{"formula": "Ti6Ru7Al16", "sg": "Fm-3m", "case": "neutral Ti vacancy, 29-atom cell, from the pure elements", "xc": "MACE-MPA-0 (machine-learned potential)", "formation energy [eV]": 1.68}
{"formula": "Zr2Hf4SeS", "sg": "Amm2", "xc": "HSE06 hybrid DFT", "transverse speed of sound in a polycrystal [km/s]": 2.458, "elastic Debye temperature [K]": 302.6}
{"formula": "Ga2Al2NP3", "sg": "P3m1", "case": "(11-20) surface, 5.5 Å film", "xc": "HSE12", "remark": "doubtful: it includes the strain energy of another functional's geometry", "surface energy [J/m2]": 0.69}
{"formula": "monoclinic AgPt2(100)", "sg": "P2_1/m", "case": "thickness t = 8.1 Å", "xc": "DFT (PBEsol)", "density of states within about 0.2 eV of the Fermi level [states/eV per atom]": 1.202}
{"formula": "monoclinic TaBa2N3(001)", "sg": "C2/c", "case": "thickness t = 19.7 Å", "xc": "HSE06 hybrid DFT", "calculated band gap [eV]": 2.83}
{"formula": "rock-salt InP", "sg": "Fm-3m", "case": "Cl substituting for P, 1 in 16", "xc": "HSE06 hybrid DFT", "density of states within about 0.4 eV of the Fermi level [states/eV per atom]": 0.294}
{"formula": "tetragonal Sn2Sc4N", "sg": "I4/mmm", "xc": "r2SCAN+D3(BJ)", "density of states within about 0.4 eV of the Fermi level [states/eV per atom]": 0.645}
{"formula": "monoclinic Au3O4(010)", "sg": "P2_1/c", "case": "thickness t = 13.6 Å", "xc": "HSEsol", "density of states within about 0.2 eV of the Fermi level [states/eV per atom]": 0.457}
{"formula": "Pd2Ni2GeSi", "sg": "P4mm", "case": "Co substituting for Ni, 1 in 8", "xc": "HSE06 hybrid DFT", "density of states within about 0.4 eV of the Fermi level [states/eV per atom]": 0.120}
{"formula": "orthorhombic Co6TiZr2P6", "sg": "Fmmm", "xc": "SevenNet-0 (machine-learned potential)", "shear modulus (Hill average) [GPa]": 37.32, "Young's modulus (Hill average) [GPa]": 103.9, "highest zone-centre vibration of the computed cell [cm⁻¹]": 461.2, "energy of mixing from ZrCo2P2 and TiCo2P2 in the I4/mmm structure [meV/atom]": 4.639, "Poisson's ratio (Hill average)": 0.392, "longitudinal speed of sound in a polycrystal [km/s]": 5.606}
{"formula": "orthorhombic CdRb2FCl3(010)", "sg": "Immm", "case": "thickness t = 12.9 Å", "xc": "PET-MAD-S 1.6 (machine-learned potential)", "surface energy [J/m2]": 0.24}
{"formula": "PdNi4Cu3", "sg": "P2/c", "xc": "DFT (PBEsol)", "density of states within about 0.4 eV of the Fermi level [states/eV per atom]": 1.230, "largest spin moment on one atom [μB]": 0.477}
{"formula": "cubic BiRb3(110)", "case": "thickness t = 15.8 Å", "xc": "MS-PBEl", "calculated smallest direct gap [eV]": 0.266}
{"formula": "hexagonal Au2Sb(11-20)", "sg": "P6_3/mmc", "case": "thickness t = 8.3 Å", "xc": "DFT (PBEsol)", "remark": "doubtful", "density of states within about 0.2 eV of the Fermi level [states/eV per atom]": 0.489}
{"formula": "rhombohedral Y8SbTe4Se3", "sg": "R-3m", "case": "sulfur dopant on a tellurium site (S(Te)) (site 1 of 2), 1 of 8 replaced", "xc": "r2SCAN meta-GGA", "lattice constant a [Å]": 8.440, "lattice constant c [Å]": 20.86, "mean distance from the doped site to its 6 nearest neighbours [Å]": 2.831, "change in volume per atom [%]": -2.230}
{"formula": "tetragonal tungstic oxide", "sg": "P4/nmm", "experiment": "a = 5.25, c = 3.915 Å (tetragonal, above 700 °C)", "xc": "r2SCAN meta-GGA", "remark": "doubtful", "lattice constant c [Å]": 3.950}
{"formula": "orthorhombic iron monoboride", "sg": "Cmcm", "experiment": "a = 2.951, b = 7.564, c = 2.953 Å (powder, X-ray diffraction, on the paper's own axes)", "xc": "r2SCAN meta-GGA", "lattice constant a [Å]": 2.905, "lattice constant b [Å]": 7.591, "lattice constant c [Å]": 2.922}
{"formula": "orthorhombic Ni5Cu3Ru", "sg": "Imm2", "xc": "DFT (PBEsol)", "formation energy [eV/atom]": 0.11}
{"formula": "C-type yttrium(III) oxide", "case": "silicon dopant on an oxygen site (Si(O)), 1 of 24 replaced", "experiment": "undoped Y2O3 (Ia-3): optical gap = 5.61 eV (polycrystal, Tauc analysis of the UV absorption edge)", "xc": "HSE06 hybrid DFT", "calculated widest gap near the Fermi level [eV]": 2.489, "calculated gap between filled and empty levels [eV]": 2.348}
{"formula": "hexagonal Ga6Pd4Ca", "sg": "P-6m2", "case": "nickel dopant on a palladium site (Ni(Pd)) (9-fold site), 1 of 12 replaced", "xc": "r2SCAN meta-GGA", "lattice constant a [Å]": 7.308, "lattice constant c [Å]": 3.986, "mean distance from the doped site to its 9 nearest neighbours [Å]": 2.500, "change in volume per atom [%]": -1.397}
{"formula": "monoclinic Y2Mg3Si3N8", "sg": "Pm", "case": "neutral vacant magnesium site (Va(Mg)) (site 2 of 2), 32-site supercell", "xc": "M05", "remark": "doubtful", "calculated widest gap near the Fermi level [eV]": 2.099}
{"formula": "tetragonal Ni2ScGe2", "sg": "I4/mmm", "xc": "HSE06 hybrid DFT", "density of states within about 0.2 eV of the Fermi level [states/eV per atom]": 0.476}
{"formula": "rhombohedral TaYN2(10-10)", "sg": "R-3m", "case": "thickness t = 5.6 Å", "xc": "DFT (PBEsol)", "surface energy [J/m2]": 2.39}
{"formula": "L12 Co3Ti", "sg": "Pm-3m", "case": "iron dopant on a cobalt site (Fe(Co)), 1 of 24 replaced", "xc": "r2SCAN meta-GGA", "remark": "doubtful", "substitution energy [eV]": 0.12}